Simulation summary

ordered Ta1.5Nb1.5Ir (R32, no. 155) / DFT (r2SCAN) / resistivity at 300 K: 22 μΩ cm
RuPdCuGa (Pmmm) / DFT (PBEsol) / resistivity at 300 K: 16 μΩ cm
NbZnCu4 (F-43m, no. 216) / DFT (r2SCAN) / resistivity at 300 K: 47 μΩ cm
LaNi2P2 (I4/mmm, no. 139), 7.5 GPa / DFT (PBEsol) / resistivity at 300 K: 19 μΩ cm [experiment: LaNi2P2 (I4/mmm) at ambient pressure: resistivity 152 μΩ cm (polycrystal, 300 K, four-probe ac)]
Nb2ZrTiN4 (P3m1, no. 156), lattice parameters set to Hf2ZrTiN4 values / DFT (PBEsol) / resistivity at 300 K: 48 μΩ cm
TiZr2Pt (Ama2, no. 40) / DFT (PBEsol) / resistivity at 300 K: 75 μΩ cm
AlZr (P4/nmm, no. 129) / DFT (PBEsol) / resistivity at 300 K: 34 μΩ cm [experiment: AlZr (Cmcm): resistivity 105 μΩ cm (293 K)]
Ti4C2SnP (P-6m2) / DFT (r2SCAN) / resistivity at 300 K: 20 μΩ cm
ordered W0.375Mo0.625 (P-4m2, no. 115) / DFT (PBEsol) / resistivity at 300 K: 6 μΩ cm
Ta2Ru (P-3m1, no. 164) / DFT (PBEsol) / resistivity at 300 K: 13 μΩ cm
Ti3TaGe2 (P-3m1, no. 164) / DFT (r2SCAN) / resistivity at 300 K: 48 μΩ cm
TaTiSi2 (Pmn21, no. 31), lattice parameters set to ZrTiSi2 values / DFT (PBEsol) / resistivity at 300 K: 36 μΩ cm